Simulation summary

Crystal & Symmetry & Case & Method & Remark & Calculated E_gap [eV] & measured \\
\hline
HfVS2Se2 & C2/m & nanosheet, 2-layer & HSE06+D3(BJ) & - & 0.00 & - \\
Fe3Ga & - & (10-10)-cut slab, ≈13-Å-thick layer & DFT (PBEsol) & - & 0.00 & - \\
Ba2Pt & R-3m & - & hybrid DFT (HSE06) & - & 0.00 & - \\
CoCuAl2 & Fm-3m & - & hybrid DFT (HSE06) & - & 0.00 & - \\
Bi4S2TeSeCl4 & Cm & - & MS-PBEl & - & 1.36 & - \\
CN & - & (010)-cut slab, thickness ≈ 11 Å, Si substituted for the outermost C & HISS & - & 0.00 & - \\
In2PbF4 & I4/mmm & nanosheet, 1 layer thick & rVV10 & - & 2.84 & - \\
MgZn5Se4Te2 & P31m & (10-10) surface plane, film thickness 6.2 Å & DFT (PBEsol) & - & 2.42 & - \\
NiAuSn6 & R-3 & (11-20) surface plane, film thickness 12.7 Å & hybrid DFT (HSE06) & - & 0.00 & - \\
TiNb2CN2 & I4/mmm & (110) surface, 6.5 Å film & HISS & - & 0.00 & - \\
Hf3Sb & I-4 & - & hybrid DFT (HSE06) & - & 0.00 & - \\
Cd3S2Te & C2/c & - & WC & - & 0.00 & - \\
SrCaGe & P-62m & (10-10) surface plane, film thickness 6.9 Å & hybrid DFT (HSE06) & - & 0.00 & - \\
SrCuAs & P-6m2 & (11-20) surface plane, film thickness 8.3 Å & DFT (r2SCAN) & - & 0.56 & - \\
blue gold (AuIn2) & - & (311) surface plane, film thickness 9.9 Å & DFT (LDA) & - & 0.00 & bulk AuIn2 (Fm-3m): band gap 0 eV (a metal, no gap) \\
Sc5TiAs6 & C2/m & (010) surface, 5.7 Å film & hybrid DFT (HSE06) & - & 0.00 & - \\
La2GeI2 & C2/m & - & PBE0 & - & 1.37 & - \\
Ge3SiC & Cm & (010) surface, 5.5 Å film & hybrid DFT (HSE06) & - & 0.65 & - \\
CsRbY2Se4 & P-6m2 & (11-20) surface plane, film thickness 10.4 Å & DFT (r2SCAN) & - & 2.17 & - \\
BaPb2C2O6F2 & R-3m & nanosheet, 1 layer thick & rVV10 & - & 3.68 & - \\
SrAu2AgGe & Imm2 & (010) surface, 9.0 Å film & hybrid DFT (HSE06) & - & 0.00 & - \\
Y3AgZn2 & P4/mmm & (101) surface plane, film thickness 13.4 Å & MS-B86bl & - & 0.00 & - \\
Sc5HfZn6 & Cmmm & - & WC & - & 0.00 & - \\
K2HgCl4 & C2/m & (001) surface plane, film thickness 20.6 Å & HSEsol & - & 3.86 & - \\
CrNi5 & P4/mmm & (110) surface plane, film thickness 5.2 Å & PBEsol+SOC & doubtful & 0.00 & - \\
Ti2MoAu & Fm-3m & - & hybrid DFT (HSE06) & - & 0.00 & - \\
Hf3Zr2CN4 & I4/mmm & (110) surface plane, film thickness 6.8 Å & HSE12s & - & 0.00 & - \\
YAl3N4 & Pm-3m & - & hybrid DFT (HSE06) & - & 2.83 & - \\
CoNi2Al4 & R-3m & - & HISS & - & 0.00 & - \\
Sc8C2O & C2/m & (110) surface plane, film thickness 16.8 Å & hybrid DFT (HSE06) & - & 0.00 & - \\
RuAl6Si2 & P-62m & (10-10) surface plane, film thickness 5.8 Å & r²SCAN+SOC & - & 0.00 & - \\
YRh2Ga2 & P4/nmm & (100) surface plane, film thickness 6.3 Å & hybrid DFT (HSE06) & - & 0.00 & - \\